Computed values

We ran EAM (force field) on Co4PtFe (Pmm2) and found that its average volume per atom is 11.7 A^3/atom.
We ran r2SCAN on RuIn3 (P4_2/mnm) and found that its average volume per atom is 22.5 A^3/atom.
We ran r2SCAN on ordered Zr0.5Ti1.5Ge (Fmm2) and found that its average volume per atom is 17.2 A^3/atom.
When YCuS2 (P3m1) is calculated with r2SCAN, the average volume per atom is 20.2 A^3/atom. Experimentally, YCuS2 (Pnma) has a volume of 21.06 Å³/atom (diffraction).
We ran BEEF-vdW on Sc4AgNi2Mg (R-3m) and found that its average volume per atom is 18.7 A^3/atom.
We ran PBEsol on SrNbNO2 (Ima2) and found that its average volume per atom is 13.2 A^3/atom.
When Ba4Zr3TiO12 (P4/mmm) (under 8 GPa) is calculated with r2SCAN, the average volume per atom is 13.8 A^3/atom.
When C20H16Br4InS8Se8 (P-1) (under 1 GPa) is calculated with r2SCAN+D3(BJ), the average volume per atom is 15.0 A^3/atom.
We ran r2SCAN on NiW8 (I4/mmm) and found that its average volume per atom is 15.5 A^3/atom.
We ran r2SCAN on Ti2W2N3 (I4/mmm) and found that its average volume per atom is 10.7 A^3/atom.
We ran PBEsol on VWMoMn (P4_2/mmc) (uniaxial strain ∥ [001]: +0.5%) and found that its average volume per atom is 13.6 A^3/atom.
We ran PET-OMat-S (machine-learned potential) on Ti3Co5Al2 (P4/mmm) (+2.4% (001) biaxial strain) and found that its average volume per atom is 12.9 A^3/atom.
When W2Co3PtNi2 (Pmm2) is calculated with r2SCAN, the average volume per atom is 12.1 A^3/atom.
When MgSnBi2 (P4/mmm) is calculated with PET-OMat-S (machine-learned potential), the average volume per atom is 28.6 A^3/atom.
When HfPdSi (Pnma) (-3% biaxial strain in the (001) plane) is calculated with PBEsol, the average volume per atom is 15.2 A^3/atom. When unstrained HfPdSi (Pnma) is measured, the volume is 16.05 Å³/atom (diffraction).
We ran r2SCAN on AgCu (P4/mmm) (uniaxial strain ∥ [110]: -0.75%) and found that its average volume per atom is 14.4 A^3/atom.